At the revTPSS level, K2Te [Fm-3m] shows a lattice constant a of 8.234 Å. Measurements on K2Te (Fm-3m) find a = 8.15 Å (fluorite, X-ray diffraction).
At the PBE0 level, OsGe2 [C2/m] shows a calculated least direct gap of 1.49 eV.
According to PBE+D3, ScPd [Pm-3m] has a volume of 17.4 Å³/atom. As measured, it has a volume of 17.69 Å³/atom (diffraction).
At the r2SCANh level, trirutile ZnTa2O6 shows a formation energy of -2.81 eV/atom.
According to HSEsol, tetragonal TlS [I4/mcm] has a lattice constant a of 7.748 Å and a lattice constant c of 6.792 Å. Experimentally, it has a = 7.77, c = 6.79 Å (TlSe type, polycrystal, X-ray diffraction).
According to r2SCAN+rVV10 with independent particles and HSE06's gap, chalcopyrite AgInSe2 (using the r2SCAN-rVV10 relaxed structure) has an electronic permittivity of 7.61. In experiments on it, the electronic permittivity is 7.2 (chalcopyrite).
According to PBE0, SrGa2O4 [P2_1/c] has a lattice constant a of 8.404 Å, a lattice constant b of 9.015 Å, a lattice constant c of 10.714 Å and a cell angle β of 94.12 degrees.
According to r2SCAN-L, NaCl-type ThC has a formation energy of -0.45 eV/atom. Experiment gives it a formation enthalpy of -29.6 kcal/mol (298.15 K, combustion calorimetry).
At the B3LYP level, zinc-blende GaN [F-43m] shows a lattice constant a of 4.537 Å. In experiments on GaN (F-43m), a = 4.53 Å (zincblende).
According to HSE06+D3, HgCl2 [Pnma] has a lattice constant a of 12.654 Å, a lattice constant b of 5.914 Å and a lattice constant c of 4.339 Å. Experiment gives it a = 12.776, b = 5.986, c = 4.333 Å (on the paper's own axes).
According to RPBE, B19 TiPt has a spin moment of Ti of 0.00 μB.
At the r2SCAN+D4 level, NaInSe2 [R-3m] shows a lattice constant a of 3.984 Å and a lattice constant c of 20.749 Å. When it is measured, a = 3.972, c = 20.89 Å (CsCl2I type).
At the vdW-DF-cx level, HoIr [Pm-3m] shows a volume of 19.1 Å³/atom. When HoIr (Pm-3m) is measured, the volume is 19.36 Å³/atom (diffraction).
At the PBE0 level, defect chalcopyrite HgGa2S4 shows a volume of 23.0 Å³/atom. Measurements on HgGa2S4 (I-4) find a volume of 22.21 Å³/atom (diffraction).
At the PBE0 level, EuO [Fm-3m] shows a spin moment of Eu of 6.78 μB. In experiments on EuO (Fm-3m), the ordered moment is 6.9 μB (rock salt, for Eu).
According to r2SCAN meta-GGA, Ba9SrTi10O30 [P4] has a formation energy of -3.41 eV/atom.